Calculated properties

CuNiCoFeO$_4$ in P2/c, monoclinic | r2SCAN+U | average volume per atom 10.4 Å³/atom
Bi$_2$PtO$_6$ in P2$_1$2$_1$2$_1$, orthorhombic | r2SCAN+rVV10 | average volume per atom 13.8 Å³/atom
Li$_7$Nb$_{12}$O$_{24}$ in P$\bar{1}$, triclinic | r2SCAN | average volume per atom 10.9 Å³/atom
HfTa$_2$W$_4$ in R3, rhombohedral | r2SCAN | average volume per atom 17.9 Å³/atom
In$_{12}$P$_{10}$S$_3$ in Cc, monoclinic | r2SCAN+rVV10 | average volume per atom 25.9 Å³/atom
RbNdTa$_2$O$_6$ in P1, triclinic | r2SCAN | average volume per atom 15.6 Å³/atom
Sn$_2$SiO$_4$ in P$\bar{4}$m2, tetragonal | r2SCAN+rVV10 | average volume per atom 18.0 Å³/atom
Sr$_2$Zn$_2$(SO$_4$)$_3$S in P$\bar{1}$, triclinic, treated as non-magnetic | r2SCAN | average volume per atom 13.8 Å³/atom
In$_2$WN$_4$ in P3$_1$, trigonal | r2SCAN | average volume per atom 16.3 Å³/atom
Sr$_2$FeRuO$_6$ in C2/m, monoclinic | r2SCAN | average volume per atom 12.0 Å³/atom
CrCoIrPdPtZn$_3$ in P4mm, tetragonal | r2SCAN | average volume per atom 13.3 Å³/atom
NiZrSe$_5$ in P2$_1$/m, monoclinic | HSE06+D3 | average volume per atom 20.6 Å³/atom
Y4CoSi2 in C2/m | r2SCAN | average volume per atom 23.6 Å³/atom
Fe$_6$AlSn in P$\bar{6}$m2, hexagonal | r2SCAN | average volume per atom 13.2 Å³/atom
B$_3$NO$_6$ in P1, triclinic | r2SCAN | average volume per atom 17.0 Å³/atom
VF4 in I4/mmm | r2SCAN+U+rVV10 | average volume per atom 11.7 Å³/atom; vs experiment: VF4 (P21/c): volume 12.83 Å³/atom (diffraction)
RbFeSiO4 in Pna21 | r2SCAN+U | average volume per atom 16.2 Å³/atom
MnFe$_3$Ge$_4$ in Cm, monoclinic | r2SCAN | average volume per atom 14.3 Å³/atom
YCu5O4 in C2/c | r2SCAN+rVV10 | average volume per atom 13.0 Å³/atom
Ba$_2$CaRuSb$_3$ in P$\bar{1}$, triclinic | r2SCAN | average volume per atom 33.5 Å³/atom
CrVO4-type ferric vanadate | r2SCAN+U | average volume per atom 11.9 Å³/atom; vs experiment: volume 11.86 Å³/atom (diffraction)
LiFeSe$_2$ in P4$_2$/mcm, tetragonal | r2SCAN+rVV10 | average volume per atom 22.5 Å³/atom
CaHfO in Pmmn, orthorhombic | r2SCAN | average volume per atom 16.7 Å³/atom
trigonal GST-225 | r2SCAN+D4 | average volume per atom 31.6 Å³/atom